When PdBaO2 (No. 63) is calculated with r²SCANh, the mean atomic volume is 17.6 Å^3/atom. When SrBr2 (No. 62) is calculated with r2SCAN meta-GGA, the mean atomic volume is 35.2 Å^3/atom. In the lab, SrBr2 (Pnma) shows a volume of 37.65 Å³/atom (diffraction). We ran r2SCAN meta-GGA on NaCl-type LuN and found that its ρ_calc is 11.81 g/cc and its cohesive energy of the solid is 6.63 eV atom⁻¹. In the lab, LuN (Fm-3m) shows a density of 11.59 g/cm³ (cubic, theoretical). We ran r²SCAN, by a search for non-collinear orders on FeOsO4 (P2/c) and found that its M_tot (noncollinear) is 2.00 μB per formula unit. We ran HSE06 hybrid DFT on ZnLi2O2 (No. 43) and found that its net magnetic moment μ is 0.00 μB per atom. When AuRb4I3 (No. 139) is calculated with r2SCAN meta-GGA, the mean atomic volume is 48.9 Å^3/atom. When TiLuRbO4 (No. 129) is calculated with HSE06 hybrid DFT, the E_form is -3.04 eV atom⁻¹. We ran r2SCAN meta-GGA on LiGdO2 (P21/c) and found that its mean atomic volume is 12.7 Å^3/atom. We ran r2SCAN meta-GGA on Sn2Mn6B (No. 164) and found that its E_form is -0.07 eV atom⁻¹. We ran HSEsol on CdNaRbTe2 (No. 119) and found that its mean atomic volume is 33.9 Å^3/atom. When Al2Mg2SbSe5 (No. 164) is calculated with HSE06 hybrid DFT, the calculated direct band gap is 1.03 eV. When Eu4Cl7F (No. 31) is calculated with r²SCAN+rVV10, the calculated Eg is 1.16 eV. When Fe2MoO4 (P4122) is calculated with r²SCAN+U, the calculated direct band gap is 1.25 eV. When Pt2SBr2 (P6222) is calculated with GGA-PBE, the net magnetic moment μ is 0.00 μB per atom. We ran r²SCAN+U on FeNiOF3 (No. 47) and found that its mean atomic volume is 11.0 Å^3/atom. When NiO (P63/mmc) is calculated with r²SCAN+U, the E_form is -1.15 eV atom⁻¹. In experiments on NiO (Fm-3m), the formation enthalpy is -57.5 kcal/mol (298 K).